| Crystal | Space group | Case | Functional | Volume per atom [Å3/atom] | experimental value |
|---|---|---|---|---|---|
| beta1-Cu3Al | Fm-3m | +0.8% biaxial strain in the (001) plane | PET-OMat-S (machine-learned potential) | 12 | - |
| cubic BAs | - | +0.75% biaxial strain parallel to (001) | PBE+D3 | 14 | unstrained BAs (F-43m): volume 13.63 Å³/atom (diffraction) |
| TaMoN2 | Pmm2 | - | PBE | 11 | - |
| AlCu | Pm-3m, cubic | - | MS2 | 13 | AlCu (C2/m): volume 14.03 Å³/atom (diffraction) |